Within DFT-PBEsol, Nb5Se4 (I4/m) is found to have a C$_{33}$ of 224.5 GPa, a C$_{44}$ of 77.61 GPa, a Poisson's ratio (Hill) of 0.297, a longitudinal wave velocity of the polycrystalline aggregate of 5.144 km s⁻¹, a polycrystalline transverse sound velocity of 2.763 km s⁻¹ and a Θ$_D$ (elastic) of 348.1 K. In the lab, it shows a Debye temperature of 298 K (polycrystal, calorimetric, low-temperature heat capacity). Within DFT-r2SCAN, Nb3MoC4 (I4/mmm) (on the lattice of Zr3MoC4) is found to have a C$_{33}$ of 394.5 GPa, a C$_{44}$ of 145.5 GPa, a Poisson's ratio (Hill) of 0.202, a longitudinal wave velocity of the polycrystalline aggregate of 7.413 km s⁻¹, a polycrystalline transverse sound velocity of 4.532 km s⁻¹ and a Θ$_D$ (elastic) of 646.2 K. Within DFT-PBEsol, CuH$_3$K (P6$_3$/mmc) is found to have a C$_{33}$ of 167.5 GPa, a C$_{44}$ of 10.77 GPa, a Poisson's ratio (Hill) of 0.239, a longitudinal wave velocity of the polycrystalline aggregate of 4.449 km s⁻¹, a polycrystalline transverse sound velocity of 2.606 km s⁻¹ and a Θ$_D$ (elastic) of 369.9 K. Ag$_2$N$_2$Ti (P$\bar{3}$m1) was studied in DFT-PBEsol, where its C$_{33}$ equals 229.1 GPa, its C$_{44}$ equals 19.08 GPa, its Poisson's ratio (Hill) equals 0.374, its longitudinal wave velocity of the polycrystalline aggregate equals 5.355 km s⁻¹, its polycrystalline transverse sound velocity equals 2.401 km s⁻¹ and its Θ$_D$ (elastic) equals 351.0 K. La$_6$MoO$_{12}$ (R$\bar{3}$) was studied in DFT-PBEsol, where its C$_{33}$ equals 214.2 GPa, its C$_{44}$ equals 53.95 GPa, its Poisson's ratio (Hill) equals 0.321, its longitudinal wave velocity of the polycrystalline aggregate equals 5.699 km s⁻¹, its polycrystalline transverse sound velocity equals 2.928 km s⁻¹ and its Θ$_D$ (elastic) equals 390.7 K. Within DFT-PBEsol, In$_2$Mg$_3$Pt$_2$ (R$\bar{3}$m) is found to have a C$_{33}$ of 147.4 GPa, a C$_{44}$ of 26.08 GPa, a Poisson's ratio (Hill) of 0.370, a longitudinal wave velocity of the polycrystalline aggregate of 3.896 km s⁻¹, a polycrystalline transverse sound velocity of 1.770 km s⁻¹ and a Θ$_D$ (elastic) of 222.9 K. AgAlO$_4$Si (I$\bar{4}$) was studied in DFT-r2SCAN, where its C$_{33}$ equals 122.7 GPa, its C$_{44}$ equals 37.36 GPa, its Poisson's ratio (Hill) equals 0.328, its longitudinal wave velocity of the polycrystalline aggregate equals 5.801 km s⁻¹, its polycrystalline transverse sound velocity equals 2.933 km s⁻¹ and its Θ$_D$ (elastic) equals 410.5 K. Within DFT-HSE06, Al$_5$Pt$_2$Ti (I4/mmm) is found to have a C$_{33}$ of 246.8 GPa, a C$_{44}$ of 78.71 GPa, a Poisson's ratio (Hill) of 0.262, a longitudinal wave velocity of the polycrystalline aggregate of 5.494 km s⁻¹, a polycrystalline transverse sound velocity of 3.120 km s⁻¹ and a Θ$_D$ (elastic) of 417.5 K.